First-principles data

| Compound | Symmetry | Case | Method | Result | measured |
|---|---|---|---|---|---|
| Al₄Ni₁₅Nb | P4/mmm | - | r²SCAN | energy of formation -0.40 eV/atom | - |
| Mg₂Cu₃SbO₆ | R3̄c | - | r²SCAN | net moment 0.00 μB/atom | - |
| AlGaBaO₄ | C2 | - | HSE06 | net moment 0.00 μB/atom | - |
| ScPt2Si | Cmcm | - | r²SCAN | root-mean-square Fermi velocity 5.92 10⁵ m/s; plasma frequency along a 5.00 eV; plasma frequency along b 2.89 eV; plasma frequency along c 2.87 eV | - |
| yttrium platinum borocarbide | I4/mmm | (1 1 2) surface | r²SCAN | surface energy 1.26 J/m2 | - |
| NaCuNiSnO4 | P2/m | - | r²SCAN | shear modulus 57 GPa; Young's modulus 149 GPa | - |
| HgCu₂GeTe₂S₂ | C2 | - | r²SCAN | bulk modulus 61 GPa | - |
| AlZnAsS | Pmm2 | - | r²SCAN | density 3.90 g/cm³; cohesive energy 3.48 eV/atom | - |
| K2La2Ti3O10 | I4/mmm | - | r²SCAN | theoretical band gap 2.51 eV | band gap = 3.5 eV |
| Hf₃LiSe₆ | P3̄1m | (0001) surface | r2SCAN+rVV10 | work function 3.49 eV | - |
| ZnMg₃S₄ | Pmn2₁ | - | r2SCAN+rVV10 | density 2.55 g/cm³; energy above competing phases 48 meV/atom; cohesive energy 3.90 eV/atom | - |
| NaNiSO₄F | C2/c | (1 0 0) surface | r2SCAN+U | ionization energy 7.49 eV | - |
| Cr₂Al₄Zn₃O₁₂ | C2/m | - | r2SCAN+U | volume 9.7 Å³/atom | - |
| monoclinic zinc diarsenide | - | - | HSE06 | theoretical least direct gap 0.92 eV; theoretical band gap with spin-orbit coupling 0.90 eV | band gap = 1.05 eV (monoclinic, exciton optical spectroscopy), band gap = 0.92 eV |
| kesterite SnZnAg₂Te₄ | - | - | Boltzmann equation in r2SCAN | share of the lattice thermal conductivity that is tunnelling between modes at 300 K by the Boltzmann equation in r2SCAN 4.71 %; ratio of the best direction's lattice thermal conductivity to the worst's at 300 K by the Boltzmann equation in r2SCAN 1.02; lattice thermal conductivity in r2SCAN at 300 K in the worst direction 1.66 W/(m K); mean width of the phonons, as a share of their frequency, at 300 K by the Boltzmann equation in r2SCAN 3.85 %; mean lattice thermal conductivity at 300 K by the Boltzmann equation in r2SCAN 1.69 W/(m K) | - |
| Al₂AgSc | Pnma | - | r²SCAN | density 4.79 g/cm³; energy above competing phases 20 meV/atom; cohesive energy 3.90 eV/atom; states at Fermi level 0.13 per eV per atom | - |
| NbN | P-62m | - | r²SCAN | energy of formation -1.34 eV/atom | NbN (phase not stated): formation enthalpy = -246.86 kJ/mol (298 K) |
| V₃Sr₂O₉ | Cc | gap: HSE06, wavelength: 193, period: 100, width: 30, height: 127 | r2SCAN+U with the gap of HSE06, with independent particles | film's refractive index n at 193 nm 2.29; film's extinction coefficient k at 193 nm 1.10 | - |
| Y3IrO6 | R-3 | (21-34) surface | r²SCAN | surface energy 1.42 J/m2 | - |
| Cu2SiS3 | P21/c | - | PBEsol, quasi-harmonic to first order | mean linear thermal expansion at 300 K by PBEsol 9.9 10⁻⁶/K; mean linear thermal expansion from 300 to 1000 K by PBEsol 10.9 10⁻⁶/K; mean Grüneisen parameter at 300 K by PBEsol 0.93; thermal pressure coefficient at 300 K by PBEsol 1.88 MPa/K; thermal expansion along a at 300 K by PBEsol 11.1 10⁻⁶/K; thermal expansion along b at 300 K by PBEsol 2.8 10⁻⁶/K | - |
| ZrCaAs₂ | I4₁/amd | - | r²SCAN | bulk modulus 79 GPa | - |
| SnPtY | Pnma | - | the bands' velocities (r2SCAN, with PBEsol's spin-orbit correction) | plasma energy in r2SCAN, with any correction for spin-orbit coupling 3.61 eV | - |
| Cu₈SiS₆ | Pmn2₁ | - | DD-RSH-CAM with spin-orbit coupling | theoretical excess of the least direct gap over the band gap by DD-RSH-CAM 0.00 eV | - |
| SnLa₂Se | R3̄m | - | r²SCAN | volume 32.5 Å³/atom | - |
| IrFe₄ | R3̄m | - | r2SCAN+rVV10 | volume 12.4 Å³/atom | - |
| 1T'-molybdenum(IV) telluride | - | - | r2SCAN+rVV10, from the Fermi surface | mean plasma frequency 1.03 eV | - |
| Gd2Ni2O5 | C2/c | - | HSE06 | theoretical band gap 3.61 eV | - |
| Föppl-structure dilithium peroxide | - | - | r²SCAN | lattice thermal conductivity along a at 300 K by the Boltzmann equation in r2SCAN 7.28 W/(m K); lattice thermal conductivity along b at 300 K by the Boltzmann equation in r2SCAN 7.28 W/(m K); lattice thermal conductivity along c at 300 K by the Boltzmann equation in r2SCAN 5.70 W/(m K); free path beyond which half of the heat is carried at 300 K by the Boltzmann equation in r2SCAN 6.4 nm; mean lattice thermal conductivity with one isotope of each element at 300 K by the Boltzmann equation in r2SCAN 6.83 W/(m K); share of the heat-carrying phonons' scattering that is by four-phonon collisions at 300 K by the Boltzmann equation in r2SCAN 18.2 % | - |
| lithium metathiogermanate | Cc | (1 1 0) surface | r2SCAN+rVV10 | surface energy 0.52 J/m2 | - |
| In₃Ca₄Li | R3̄m | - | r²SCAN | shear modulus 23 GPa; Young's modulus 56 GPa | - |
| Ag2CuAsS4 | Pc | - | HSE06 | theoretical least direct gap 1.37 eV | - |
| Mg₂Ge₂As₃P | C2 | - | HSE06 with spin-orbit coupling where it matters, at 300 K | density-of-states mass of the electrons in HSE06 0.15 mₑ | - |